compound	space group	case	method	remark	result	measured
monoclinic zirconium tin molybdenum telluride (Zr2SnMoTe8)	P2/m	-	LDA	not the ground state	magnetic moment per atom 0.00 μB per atom	-
rhombohedral Ag-Cu-Al compound AgCu2Al2	R3m	-	EAM (force field)	-	Voigt–Reuss–Hill shear modulus 34.81 GPa; Young's modulus (Voigt–Reuss–Hill average) 94.71 GPa; elastic stiffness c11 174.1 GPa; elastic stiffness c12 90.57 GPa; elastic stiffness c13 79.40 GPa; elastic stiffness c33 172.5 GPa	-
rhombohedral C1 Ni1 O3	R-3c	+1.5% shear strain between [11-20] and [1-100]	PBEsol	-	⟨dNN⟩ 1.442 angstrom; minimum first-shell coordination distance d_min of Ni 2.034 angstrom; d_max from Ni to its first coordination shell 2.058 angstrom	-
monoclinic Hf-Nb-Re compound HfNbRe2	C2/m	-	r2SCAN	-	heat of formation -0.19 eV per atom	-
cubic Nb-Ag compound NbAg7	Im-3m	-	r2SCAN	-	DOS within ~0.2 eV of EF 1.606 states/eV per atom	-
hexagonal iron tantalum selenide (FeTaSe4)	P-6m2	no spin	rVV10	-	a 3.434 angstrom; unit-cell edge length c 12.37 angstrom; D_calc 7.263 g/cm³; ⟨dNN⟩ 2.530 angstrom	-
hexagonal Al1 B3 N4	P-6m2	at 2 GPa	PBE+D3(BJ)	-	V/N 9.7 Å^3/atom	-
monoclinic hafnium tungsten tantalum silicide (HfWTa2Si4)	Pm	-	LAK	-	DOS within ~0.2 eV of EF 0.409 states/eV per atom	-
Hf1 S1 Se1	-	free-standing 2D crystal	PBE	-	ionization potential 5.81 eV	-
L12 MnPt3	-	-	PBEsol	-	magnetic moment per atom 1.06 μB per atom	net moment = 1.01 μB/atom (give or take 0.08, on a bulk sample)
hcp Ag	P63/mmc	-0.75% biaxial strain in the (0001) plane	LDA	-	calculated Eg 0.00 eV	unstrained Ag (phase not stated): band gap = 0 eV (a metal, no gap)
tetragonal titanium tin oxide (TiSnO4)	P-4m2	-	PBE	-	V/N 11.0 Å^3/atom	-
orthorhombic vanadium tin sulfide (VSnS4)	Cmmm	-	PBE	doubtful: it includes the strain energy of another functional's geometry	heat of formation -0.40 eV per atom	-
cubic perovskite SrHfO3	-	-	rev-vdW-DF2	-	VRH Poisson's ratio 0.238; polycrystalline longitudinal elastic wave velocity vl 6.420 km s⁻¹; transverse sound velocity vt of the polycrystalline aggregate 3.765 km s⁻¹; Debye temperature from elastic constants 517.1 K	SrHfO3 (orthorhombic perovskite, Pnma): longitudinal speed of sound = 6118 m/s (ceramic, 298 K, 91% dense, ultrasonic pulse-echo), transverse speed of sound = 3531 m/s (ceramic, 298 K, 91% dense, ultrasonic pulse-echo), Debye temperature = 490 K (ceramic, from elastic constants, 91% dense, ultrasonic pulse-echo)
orthorhombic Mn-Co compound Mn3Co	Cmmm	-	SevenNet-l3i5 (machine-learned potential)	-	minimum optical phonon frequency ω_min at the Γ point (imaginary modes negative) -94.79 cm-1	-
tetragonal calcium antimonide (Ca2Sb)	I4/mmm	on the lattice of Ca2Bi	PET-MAD-S 1.6 (machine-learned potential)	-	bulk modulus K 33 GPa	-